CrO (P4$_2$/mmc, no. 131) by r²SCAN => maximum local spin moment 3.396 μ_B
SrMn2Te3 (P-3m1) by mTASK (remark: not the ground state) => maximum local spin moment 4.655 μ_B
beta-CrPO$_4$ (Cmcm, no. 63), ferromagnetic (110) sheets with alternating magnetization by GGA-PBEsol => maximum local spin moment 2.787 μ_B, total energy with respect to the ferromagnetically initialized calculation -6.16 meV per Cr atom; vs experiment: CrPO4 (β, CrVO4 type, Cmcm): ordered moment 2.5 μB (for Cr, neutron diffraction)
RuVO$_3$ (R-3, no. 148) by GGA-PBEsol => maximum local spin moment 1.128 μ_B
Sr$_2$MnNbO$_6$ (I4/m, no. 87) by r²SCAN => maximum local spin moment 3.641 μ_B, optical transition energy (median) 5.837 eV, total energy with respect to the Fm-3m structure -16.60 meV atom⁻¹
CuCoRhF$_6$ (P312, no. 149), FM configuration by TM => maximum local spin moment 2.691 μ_B
CsTiSe$_2$ (C2/c, no. 15), (100) in-plane biaxial strain of -3% by GGA-PBEsol => maximum local spin moment 0.815 μ_B, ΔE vs. the undeformed cell 7.639 meV atom⁻¹, direction-averaged in-plane stress σ$_{ip}$ (positive for tension) -1.165 GPa
RbCoGaF$_6$ (P312, no. 149) by MGGAC => maximum local spin moment 2.792 μ_B
UNiGa$_5$ (P4/mmm, no. 123) by TM (remark: not the ground state; doubtful) => maximum local spin moment 1.578 μ_B
LiNbO3-type TiMnO$_3$ by TPSS (remark: not the ground state) => maximum local spin moment 4.060 μ_B; vs experiment: ordered moment 3.9 μB (for Mn, 2 K, neutron diffraction)
PdFeCl$_4$ (I-4, no. 82), FM configuration by HSE06 => maximum local spin moment 3.562 μ_B
MnZn$_3$Te$_4$ (R3m, no. 160), up-up-down spin configuration by GGA-PBEsol => maximum local spin moment 4.127 μ_B, energy relative to the ferromagnetically initialized state -19.49 meV per Mn atom
NiZn3Mn8O16 (P-4m2) by r²SCAN => maximum local spin moment 3.730 μ_B
Cd$_4$CuO$_5$ (I4/m, no. 87) by HSE06 => maximum local spin moment 0.742 μ_B
Ba$_3$HfTiMnO$_9$ (P3m1, no. 156) by HSE06 => maximum local spin moment 2.955 μ_B
BaFeSeO6 (C2), spins parallel by HSE06 => maximum local spin moment 1.909 μ_B
PbCo$_2$F$_6$ (P-31m, no. 162) by MS-PBEl => maximum local spin moment 2.757 μ_B
CrGeF$_4$ (C2/c, no. 15), under 3 GPa by LDA => maximum local spin moment 3.950 μ_B
Sc$_2$TiInO$_6$ (R3, no. 146), under 6 GPa by HSE06 => maximum local spin moment 0.807 μ_B
CaCoS$_2$O$_8$ (C2/m, no. 12) by r²SCANh => maximum local spin moment 2.772 μ_B
AmOCl (P4/nmm) by PBEsol+SOC => maximum local spin moment 5.645 μ_B, largest magnitude of the atomic orbital moment μ$_L$ 1.510 μ_B
AgCrP2S6 (P2/c) by HSE03 (remark: not the ground state) => maximum local spin moment 3.043 μ_B
Ba2CuFeO3S (P4/nmm), -2.4% biaxial strain in the (100) plane by HSE06 => maximum local spin moment 4.136 μ_B
Rb$_2$NaFeBr$_6$ (Fm-3m, no. 225), fixed Cs$_2$NaFeBr$_6$ cell by PBEsol+SOC => maximum local spin moment 3.768 μ_B, largest magnitude of the atomic orbital moment μ$_L$ 0.066 μ_B